With DFT-PBE, we obtain for Sn$_{3}$GeSi$_{2}$ (space group P3m1, #156) (remark: doubtful) an elastic modulus C$_{44}$ of 30.17 GPa, a ν$_{H}$ of 0.256, a H$_{V}$ (empirical estimate) of 4.608 GPa, an isotropic aggregate V$_{P}$ of 4.444 km/s, a polycrystalline transverse sound velocity of 2.546 km/s and a Debye temperature from elastic wave velocities of 275.7 K.

Calculations on Al$_{5}$InP$_{6}$ (space group P3m1, #156) with MACE-MPA-0+D3(BJ) (machine-learned potential) yield an elastic modulus C$_{44}$ of 32.37 GPa, a ν$_{H}$ of 0.311, a H$_{V}$ (empirical estimate) of 5.913 GPa, an isotropic aggregate V$_{P}$ of 7.064 km/s, a polycrystalline transverse sound velocity of 3.700 km/s and a Debye temperature from elastic wave velocities of 446.1 K.

Calculations on Cr$_{2}$Hf$_{3}$N$_{5}$ (space group R$\bar{3}$m, #166) with MACE-MPA-0 (machine-learned potential) yield an elastic modulus C$_{44}$ of 98.37 GPa, a ν$_{H}$ of 0.313, an isotropic aggregate V$_{P}$ of 5.711 km/s, a polycrystalline transverse sound velocity of 2.980 km/s and a Debye temperature from elastic wave velocities of 456.0 K.

Calculations on 2H-carborundum (space group P6$_{3}$mc, #186) (wurtzite-type initial configuration) with PET-MAD-S 1.6 (machine-learned potential) yield an elastic modulus C$_{44}$ of 144.4 GPa, a relative energy vs. the P63mc polymorph of 10.20 meV atom⁻¹, a ν$_{H}$ of 0.174, a H$_{V}$ (empirical estimate) of 25.90 GPa, an isotropic aggregate V$_{P}$ of 11.64 km/s and a polycrystalline transverse sound velocity of 7.311 km/s. Experiment gives SiC (6-layer polytype, P63mc) a Vickers hardness of 23.4 GPa (ceramic, hot pressed 2000 C with 0.83 wt% Al additive, mostly 6H). Experiment gives SiC (phase not stated) a Poisson's ratio of 0.16 (engineering ceramic), a longitudinal speed of sound of 12021 m/s, or 12.021 km/s (ceramic, direct sintered, density 3.147 g/cm3, ultrasonic) and a transverse speed of sound of 7640 m/s (ceramic, density 3.1 g/cm3, acoustic microscopy pulse echo).

Calculations on GaScMg$_{3}$O$_{6}$ (space group R3m, #160) with SevenNet-l3i5 (machine-learned potential) yield an elastic modulus C$_{44}$ of 56.78 GPa, a ν$_{H}$ of 0.316, an isotropic aggregate V$_{P}$ of 7.671 km/s, a polycrystalline transverse sound velocity of 3.979 km/s and a Debye temperature from elastic wave velocities of 581.5 K.

With EAM (force field), we obtain for L10 FeNi (space group P4/mmm, #123) an elastic modulus C$_{44}$ of 102.0 GPa.

Calculations on PbTiSr$_{2}$O$_{6}$ (space group P4/mmm, #123) with SevenNet-0 (machine-learned potential) yield an elastic modulus C$_{44}$ of 63.65 GPa.

Calculations on In$_{2}$TeSe (space group P6$_{3}$mc, #186) with rev-vdW-DF2 yield an elastic modulus C$_{44}$ of 7.50 GPa and a ν$_{H}$ of 0.275.

With DFT (LDA), we obtain for ScYN$_{2}$ (space group P4/mmm, #123) an elastic modulus C$_{44}$ of 146.4 GPa, a ν$_{H}$ of 0.200, an isotropic aggregate V$_{P}$ of 8.605 km/s, a polycrystalline transverse sound velocity of 5.269 km/s and a Debye temperature from elastic wave velocities of 747.0 K.

Calculations on wurtzite mercury(II) selenide with PBE+D3(BJ) (remark: doubtful) yield an elastic modulus C$_{44}$ of 9.68 GPa, a ν$_{H}$ of 0.392, an isotropic aggregate V$_{P}$ of 2.842 km/s, a polycrystalline transverse sound velocity of 1.199 km/s and a Debye temperature from elastic wave velocities of 130.1 K. Measurements on HgSe (F-43m) find a Poisson's ratio of 0.361 (isotropic average of measured elastic constants). Measurements on HgSe (zincblende, F-43m) find a Debye temperature of 151 K (from elastic constants, low-temperature limit).

With DFT-PBEsol, we obtain for fcc nickel an elastic modulus C$_{44}$ of 153.4 GPa, a maximum site-projected spin moment of 0.659 Bohr magnetons, a polycrystalline transverse sound velocity of 3.436 km/s and a Debye temperature from elastic wave velocities of 523.1 K. Experimentally, it has a C44 of 118 GPa (fcc, single crystal), an ordered moment of 0.62 μB (for Ni, neutron scattering), a transverse speed of sound of 3105 m/s, or 3.105 km/s (fcc, polycrystal) and a Debye temperature of 440 K (calorimetric).

With PET-OMat-S (machine-learned potential), we obtain for MgAg$_{7}$ (space group P$\bar{6}$m2, #187) an elastic modulus C$_{44}$ of 22.15 GPa, a ν$_{H}$ of 0.365, an isotropic aggregate V$_{P}$ of 3.599 km/s, a polycrystalline transverse sound velocity of 1.659 km/s and a Debye temperature from elastic wave velocities of 212.8 K.

With rigid-ion Morse (force field), we obtain for Zn$_{4}$MgO$_{5}$ (space group R3m, #160) an elastic modulus C$_{44}$ of 31.44 GPa.

Calculations on Ge$_{3}$SSe$_{2}$ (space group P$\bar{3}$m1, #164) with DFT-PBEsol yield an elastic modulus C$_{44}$ of 72.22 GPa, a ν$_{H}$ of 0.204, an isotropic aggregate V$_{P}$ of 4.990 km/s, a polycrystalline transverse sound velocity of 3.043 km/s and a Debye temperature from elastic wave velocities of 364.7 K.

Calculations on ThAl4C4 (space group I4/m) with PET-OMat-S (machine-learned potential) yield an elastic modulus C$_{44}$ of 77.89 GPa, a ν$_{H}$ of 0.247, an isotropic aggregate V$_{P}$ of 7.055 km/s, a polycrystalline transverse sound velocity of 4.087 km/s and a Debye temperature from elastic wave velocities of 579.2 K.

Calculations on Ni$_{3}$RuSi$_{8}$ (space group P4/mmm, #123) with MACE-MPA-0 (machine-learned potential) yield an elastic modulus C$_{44}$ of 58.77 GPa, a ν$_{H}$ of 0.387, an isotropic aggregate V$_{P}$ of 6.653 km/s, a polycrystalline transverse sound velocity of 2.853 km/s and a Debye temperature from elastic wave velocities of 399.5 K.